Sr$_2$Mg$_3$O$_5$ (space group Immm) (+1.6% uniaxial strain along [001], other dimensions held) was studied in PBEsol, where its calculated E$_g$ (direct) equals 1.832 eV.
BaMgBiF (space group P4/nmm) (+2% biaxial strain in the (001) plane, other dimensions held) was studied in PBE0, where its calculated E$_g$ (direct) equals 2.213 eV. Measurements on unstrained BaMgBiF (LaOAgS-type (1111) tetragonal, P4/nmm) find a band gap of 0.9 eV (powder, diffuse reflectance).
Within r2SCAN, LaTaN$_2$O (space group Ima2) is found to have a calculated E$_g$ (direct) of 1.864 eV. In experiments on LaTaN2O (alloy, Imma), the band gap is 2.0 eV (optical measurement).
LuSeO3F (space group P21/m) was studied in HISS, where its calculated E$_g$ (direct) equals 6.305 eV.